vdW-DF3-opt2 gives Pr2Te4O11 (space group C2/c) an a of 12.710 Å, a lattice parameter b of 5.242 Å, a lattice parameter c of 16.338 Å and an interaxial angle β of 106.43 deg. revTPSS gives Pb7O4(BO3)Br3 (space group C2/c) an a of 16.246 Å, a lattice parameter b of 8.986 Å, a lattice parameter c of 21.425 Å and an interaxial angle β of 97.41 deg. r²SCAN+D3 gives corundum-type titanium(III) oxide (space group R-3c) an a of 5.081 Å and a lattice parameter c of 13.707 Å. Measurements on it find a = 5.158, c = 13.611 Å (corundum, 296 K). optB86b-vdW gives zabuyelite (Li2CO3) (space group C2/c) an a of 8.387 Å, a lattice parameter b of 5.002 Å, a lattice parameter c of 6.141 Å and an interaxial angle β of 114.73 deg. Experiment gives it a = 8.361, b = 4.977, c = 6.196 Å (298 K, neutron powder diffraction, on the paper's own axes). r²SCANh gives scheelite-type lead molybdate an a of 5.447 Å and a lattice parameter c of 12.047 Å. Measurements on it find a = 5.435, c = 12.11 Å (wulfenite). SCAN predicts that pentatitanium trisilicide (space group P6_3/mcm) has an a of 7.442 Å and a lattice parameter c of 5.103 Å. When it is measured, a = 7.444, c = 5.143 Å (hexagonal). PBEsol predicts that monoclinic TlGaSe2 (space group C2/c) has an a of 10.742 Å, a lattice parameter b of 10.745 Å, a lattice parameter c of 15.511 Å and an interaxial angle β of 99.83 deg. In experiments on it, a = 10.772, b = 10.771, c = 15.636 Å (monoclinic layered, literature crystal structure, on the paper's own axes). vdW-DF-cx gives CuF (space group F-43m) an a of 4.797 Å.